Computed values

Compound; Symmetry; System; Theory; Volume [Å³ per atom]; measured
Sr2PdLiAs2; P-6m2; -; DFT-r2SCAN; 24; -
tetragonal Cu2ZnGeTe4; No. 82; -; DFT-r2SCAN; 27; -
rhombohedral La2InTe; No. 166; -; SCAN+rVV10; 34; -
cubic CdO (cadmium monoxide); No. 225; -1.6% biaxial strain in the (001) plane; PET-OMat-S (machine-learned potential); 13; unstrained CdO (Fm-3m): volume 12.95 Å³/atom (diffraction)
monoclinic Ba3Ca3CdAu4; No. 8; -; DFT-PBEsol; 30; -
hexagonal Sr2Au2PAs; No. 187; -; DFT-PBEsol; 23; -
monoclinic Ca4SbBr5; No. 12; -1.5% uniaxial strain along [010]; PET-OMat-S (machine-learned potential); 34; -
orthorhombic Li2HgSiS2Se2; No. 42; -; DFT-HSE06; 22; -
tetragonal Sr2Zn3Ga4Si; No. 115; -; DFT-r2SCAN; 20; -
trigonal Ru5Ni2Ge4; No. 156; -; DFT-PBEsol; 14; -
orthorhombic Eu3GaSn2Sb; No. 64; -; PBE+U; 34; -
VPt7; Fm-3m; at 8 GPa; MEAM (force field); 14; -